Calculated properties

| Crystal | Space group | Case | Theory | Cell volume per atom [Å3/atom] | experiment |
|---|---|---|---|---|---|
| Sn$_5$S$_2$Se$_2$Te | R3m | +1.2% biaxial strain parallel to (10$\bar{1}$0) | HSE03 | 28 | - |
| ScGa2Al2N5 | R3m | - | DFT-PBEsol | 12 | - |
| SrCa$_3$Mg$_6$Ga$_2$ | R3m | - | DFT-r2SCAN | 26 | - |
| Sc$_2$GeC | P6$_3$/mmc | - | DFT (LDA) | 16 | - |
| Hf$_3$Nb$_5$Ru$_4$ | I4/mmm | ε_[001] = -2%, uniaxial | DFT-PBEsol | 17 | - |
| OsB$_2$ (osmium diboride) | P6$_3$/mmc | - | DFT-r2SCAN | 9 | OsB2 (Pmmn): volume 9.14 Å³/atom (diffraction) |
| gamma-dimagnesium silicate | - | +3% biaxial strain parallel to (110) | rigid-ion Morse (force field) | 10 | unstrained Mg2SiO4 (Fd-3m): volume 9.36 Å³/atom (diffraction) |
| NaLi$_5$TePo$_2$ | Imm2 | - | DFT-r2SCAN | 26 | - |
| TaCrSiC3 | P3m1 | - | TM | 12 | - |
| Cu2B2Te3S | C2 | - | DFT-HSE06 | 20 | - |
| Mg$_2$Ag$_2$Ga$_2$SeS$_5$ | P1 | - | DFT-HSE06 | 23 | - |
| AlSiP | P3m1 | -4.5% uniaxial strain along [0001] | PET-OMAD-S (machine-learned potential) | 20 | - |
| NbCo$_2$Cu | Fm$\bar{3}$m | +0.75% biaxial strain parallel to (001) | DFT-PBEsol | 12 | - |
| CaCo$_2$SiP | I4mm | - | PET-OMat-S (machine-learned potential) | 14 | - |
| Cs$_2$H$_2$TeSe | P1 | - | rMS-RPBEl | 44 | - |
| BeZn$_3$SeTe$_2$S | Pmm2 | - | DFT-HSE06 | 23 | - |